{"formula": "InSbSe3", "sg": "R3m", "case": "sheet, 1 layer", "xc": "PBE+D3(BJ)", "remark": "doubtful", "electron affinity (EA) [eV]": 4.54}
{"formula": "ferroelectric orthorhombic HfO2(100) surface", "case": "7.8 Å film", "lab value": "HfO2 (phase not stated): electron affinity = 2.5 eV", "xc": "DFT (LDA)", "electron affinity (EA) [eV]": 3.52}
{"formula": "orthorhombic tridymite (SiO2)", "sg": "C222_1, orthorhombic", "case": "(110) slab, 13.2 Å film", "lab value": "SiO2 (amorphous): electron affinity = 0.9 eV (300 K, approximate)", "xc": "HSE06@PBE", "electron affinity (EA) [eV]": 4.41}
{"formula": "SnS2", "sg": "Fd-3m", "case": "(001) surface, 10.4 Å film", "lab value": "SnS2 (2H polytype, hexagonal layered, P-3m1): electron affinity = 4.16 eV (single crystal, (001) face, 300 K, IPES and XPS secondary electron cut-off)", "xc": "DFT-PBEsol", "electron affinity (EA) [eV]": 5.14}
{"formula": "ZrTiO4", "sg": "P2/c", "case": "(010) surface, 11.0 Å film", "xc": "DFT-PBEsol", "electron affinity (EA) [eV]": 3.04}
{"formula": "BeZnO2(110) surface", "sg": "I-42d, tetragonal", "case": "6.1 Å film", "xc": "DFT-PBE", "electron affinity (EA) [eV]": 3.61}
{"formula": "CrOBr", "case": "two-dimensional structure", "xc": "DFT-PBE", "electron affinity (EA) [eV]": 4.84}
{"formula": "cubic ZnS(110) surface", "case": "9.5 Å film", "lab value": "electron affinity = 3.8 eV ((110) face, photoemission ionisation energy minus band gap)", "xc": "HSE06@PBE", "electron affinity (EA) [eV]": 3.29}